r2SCAN run on Am2ON (R-3m) finished: saturation magnetization = 2.37 T, electron spin polarisation at ε_F = 97 %
r2SCAN run on orthorhombic Fe4Ti3Ge4 (Immm) finished: magnetic moment per atom = 0.0 μB/atom
r2SCAN run on scheelite-type WBaO4 finished: pressure derivative of the band gap = -4.1 meV/GPa, calculated hydrostatic deformation potential of the gap (dE_g/dlnV) = 0.26 eV, calculated V(∂E_g^dir/∂V) = -0.24 eV, K = 62.9 GPa [experimental value: pressure slope of the gap = 8.9 meV/GPa (scheelite, direct gap), bulk modulus = 52 GPa (scheelite, 300 K, powder x-ray diffraction under pressure)]
r2SCAN run on monoclinic OsCa2Tl3O6 (C2/m) finished: electron effective mass along [100] = 0.16 m_0, m_e*[010] = 0.90 m_0, conduction-band effective mass normal to the (001) plane = 3.4 m_0
r2SCAN + spin-orbit coupling run on orthorhombic SrBaSi4 (Pnma) finished: valence-band spin splitting Δ_v = 0.00 meV, coefficient α of the SOC-induced valence-band spin splitting = 0.00 eV Å, conduction-band spin splitting = 0.00 meV, linear spin-splitting coefficient of the conduction band = 0.00 eV Å
r2SCAN run on AgAu6Al2 (Amm2) finished: plasma frequency = 5.47 eV, √⟨v_F²⟩ = 9.60 ×10⁵ m/s, product of electrical resistivity ρ and carrier mean free path λ = 16.5 ×10⁻¹⁶ Ω m², minimum plasma frequency = 5.28 eV, maximum plasma energy ħω_p = 5.77 eV, product of resistivity and electron mean free path along the most favourable axis = 15.4 ×10⁻¹⁶ Ω m²
r2SCAN run on HfZrFeSi2 (C2/m) finished: partial DOS of Hf 5d states at E_F per eV and Hf atom = 0.58, partial DOS of Zr 4d states at E_F per eV and Zr atom = 0.52, partial DOS of Fe 3d states at E_F per eV and Fe atom = 0.84, partial DOS of Si 3p states at E_F per eV and Si atom = 0.10
r2SCAN run on orthorhombic Ga3CuMg2 (Pmm2) finished: bulk modulus B_0 = 64 GPa
r2SCAN run on monoclinic Bi2O2S (C2/c) finished: minimum bismuth–oxygen bond distance d_min = 2.16 Å, minimum bismuth–sulfur bond distance d_min = 2.80 Å
r2SCAN run on monoclinic NaTiO5As (P21/c) finished: shear modulus = 50.9 GPa, elastic modulus = 128 GPa, Poisson ratio (ν) = 0.25, density = 3.89 g/cc, K = 81.6 GPa, A_U = 0.74
r2SCAN+rVV10 shifted to the HSE06 gap run on rhombohedral UY3Tl4Te8 (R-3m) finished: calculated absorption edge offset above E_g = 0.00 eV, optical absorption edge at 10 μm⁻¹ (direct transitions only) = 3.07 eV, direct absorption coefficient at 589 nm = 1.8 per μm, ideal solar conversion efficiency of a 0.5 micron thick PV cell without phonon-assisted absorption = 29.0 %
r2SCAN+rVV10 run on Bi6MnSe10 (R-3m) finished: Mn local moment = 4.46 μ_B